First-principles data

Compound  Symmetry  Case  Method  Result  expt.
InGaAl2N4  P-42m  O substituting for N, 1 in 16  PBEsol  a 4.570 Å; cell length c 4.572 Å; average distance from the impurity site to the 4 nearest atoms 2.045 Å; relative variation of the volume per atom 0.930 %  -
orthorhombic iron diselenide  -  substitutional Sb on the Se site, 1 in 16  PBE  a 4.863 Å; lattice constant b 5.818 Å; cell length c 3.595 Å; average distance from the impurity site to the 4 nearest atoms 2.535 Å; relative variation of the volume per atom 1.732 %  -
Fe3Pt2Pd3Ni4  P2/m  Co substituting for Pt, 1 in 4  PBEsol  a 5.236 Å; lattice constant b 3.636 Å; cell length c 8.241 Å; average distance from the impurity site to the 12 nearest atoms 2.561 Å; relative variation of the volume per atom -1.725 %  -
ordered GeS0.5Te0.5  Cm  substitutional Cu on the Ge site (site 4 of 4), 1 in 16  PBEsol  a 7.135 Å; lattice constant b 3.938 Å; cell length c 13.10 Å; average distance from the impurity site to the 6 nearest atoms 2.939 Å; relative variation of the volume per atom -1.139 %  -
SnGeSiN4  Pm  -  PBEsol  a 8.008 Å; lattice constant b 3.127 Å; cell length c 8.047 Å  -
skutterudite iridium triantimonide  -  substitutional S on the Sb site, 1 in 24  r2SCAN  a 9.301 Å; average distance from the impurity site to the 4 nearest atoms 2.736 Å; relative variation of the volume per atom -0.859 %  -
SnPbSTe  P4/mmm  -  LDA  a 4.286 Å; cell length c 6.115 Å; crystal density 7.179 g/cc; average nearest-neighbour interatomic distance 3.030 Å; Te–neighbour distance averaged over the 6 closest atoms 3.039 Å  -
SnSi3O8  C2/m  -  LDA  a 8.507 Å; lattice constant b 5.657 Å; cell length c 4.326 Å  -
InGa3Al2P6  P-4m2  -  PBEsol  a 3.903 Å; cell length c 16.58 Å  -
La2ZnP2Te  P-6m2  -  PBE  a 4.595 Å; cell length c 11.04 Å; crystal density 4.382 g/cc; average nearest-neighbour interatomic distance 2.640 Å; minimum distance between any two atoms 2.214 Å  -
NbTiCN  P4/mmm  -  PBE  a 3.102 Å; cell length c 4.366 Å  -
gold sesquioxide  Fdd2  -  PBEsol  a 10.47 Å; lattice constant b 12.82 Å; cell length c 3.920 Å  a = 10.52, b = 12.827, c = 3.838 Å (diffraction, on the paper's own axes)
CuBaP  P63/mmc  -  LDA  a 4.090 Å; cell length c 9.152 Å  a = 4.239 Å (X-ray diffraction)
CrMnSb2  Pnnm  V substituting for Cr, 12.5% V  PBEsol  a 5.564 Å; lattice constant b 6.899 Å; cell length c 3.969 Å; average distance from the impurity site to the 8 nearest atoms 2.723 Å; relative variation of the volume per atom 0.450 %  -
VCrS4  P-6m2  -  PBE+D3(BJ)  a 3.069 Å; cell length c 11.68 Å  -
Ru2Ni  P-3m1  Ag substituting for Ni, 25% Ag  PBEsol  a 2.651 Å; cell length c 6.429 Å; average distance from the impurity site to the 12 nearest atoms 2.676 Å; relative variation of the volume per atom 3.651 %  -
ordered CdCl1.5Br0.5  P3m1  substitutional S on the Br site, 1 in 4  PBE+D3(BJ)  a 3.859 Å; cell length c 11.97 Å; average distance from the impurity site to the 3 nearest atoms 2.603 Å; relative variation of the volume per atom -1.100 %  -
MoZrN2  P-6m2  substitutional C on the N site, 1 in 18  PBE  a 3.012 Å; cell length c 5.628 Å; average distance from the impurity site to the 7 nearest atoms 2.279 Å; relative variation of the volume per atom 0.150 %  -
ordered In0.5Al0.5N  P3m1  substitutional Cd on the Al site (site 1 of 3), 1 in 9  PBE  a 3.370 Å; cell length c 16.55 Å; average distance from the impurity site to the 4 nearest atoms 2.287 Å; relative variation of the volume per atom 2.207 %  -
Al2NiNb  I-4m2  -  PBE  a 3.804 Å; cell length c 8.205 Å; crystal density 5.751 g/cc; average nearest-neighbour interatomic distance 2.690 Å; minimum distance between any two atoms 2.690 Å  -
rutile-type zirconium(IV) oxide  -  substitutional N on the O site, 1 in 16  PBEsol  a 4.870 Å; cell length c 3.249 Å; average distance from the impurity site to the 3 nearest atoms 2.151 Å; relative variation of the volume per atom 0.853 %  -
zinc-blende germanium carbide  -  -  PBE  a 4.605 Å; crystal density 5.757 g/cc; average nearest-neighbour interatomic distance 1.994 Å; Ge–neighbour distance averaged over the 4 closest atoms 1.994 Å  -
willemite-II Si3N4  I-43d  -  PBE  a 6.508 Å  -
Mo2Se3Te  Cm  -  PBE+D3(BJ)  a 26.66 Å; lattice constant b 3.328 Å; cell length c 5.754 Å; crystal density 7.411 g/cc; average nearest-neighbour interatomic distance 2.556 Å; conventional-cell β 102.3 deg  -